Calculated properties

As measured, unstrained ZnTe (sphalerite, F-43m) has a band gap of 2.25 eV (at Γ). With LDA, we obtain for ZnTe (space group No. 216) (+1.2% biaxial strain parallel to (001)) a calculated Eg of 1.21 eV.
Calculations on Zr2GeSiO8 (space group No. 82) (uniaxial [110] strain of -1.2%) with HSE06@PBE yield a calculated Eg of 6.04 eV.
With HSE06@PBE, we obtain for Cd6S2Se3Te (space group P31m) (+2.4% uniaxial strain along [0001]) a calculated Eg of 1.55 eV.
With HSEsol, we obtain for Al2NP (space group No. 160) (uniaxial [1-100] strain of -3%) a calculated Eg of 0.00 eV.
In experiments on unstrained SrTiO3 (cubic perovskite, Pm-3m), the band gap is 3.25 eV. With PBEsol, we obtain for cubic SrTiO3 (space group Pm-3m) (+1.6% uniaxial strain along [110]) a calculated Eg of 1.78 eV.
With PBE, we obtain for Ag2NbOsO6 (space group No. 148) a calculated Eg of 0.00 eV.
In the lab, MoSSe (Janus 1H monolayer, P3m1) shows an optical gap of 1.75 eV (monolayer, 77 K, photoluminescence). With HSE06@PBE, we obtain for 3R-MoSSe a calculated Eg of 1.12 eV.
Calculations on ordered Si0.5Ge2.5N4 (space group No. 6) with PBEsol yield a calculated Eg of 2.47 eV.
Calculations on VNi2Si (space group No. 225) with PBEsol yield a calculated Eg of 0.00 eV.
With LAK, we obtain for PbGe3 (space group P-4m2) a calculated Eg of 0.00 eV.
Measurements on CsBr (Pm-3m) find a band gap of 7.3 eV. Calculations on CsCl-type CsBr (space group No. 221) with GW (G0W0 from LDA) yield a calculated Eg of 6.35 eV.
Calculations on Ga2AlP3 (space group No. 21) (-1.5% biaxial strain parallel to (010)) with PBE0@PBE yield a calculated Eg of 2.78 eV.
Measurements on Sn3N4 (γ, spinel, Fd-3m) find a band gap of 1.55 eV. With PBEsol, we obtain for Sn3N4 (space group No. 159) a calculated Eg of 0.30 eV.
With PBE, we obtain for macedonite (PbTiO3) a calculated Eg of 1.60 eV.
Calculations on HfTa2NbN4 (space group P3m1) (P3m1 order with 20% unlike pairs) with PBE yield a calculated Eg of 0.00 eV.
Calculations on ZrHf2SSe5 (space group No. 156) (uniaxial [0001] strain of -0.5%) with HSE06@PBE yield a calculated Eg of 1.19 eV.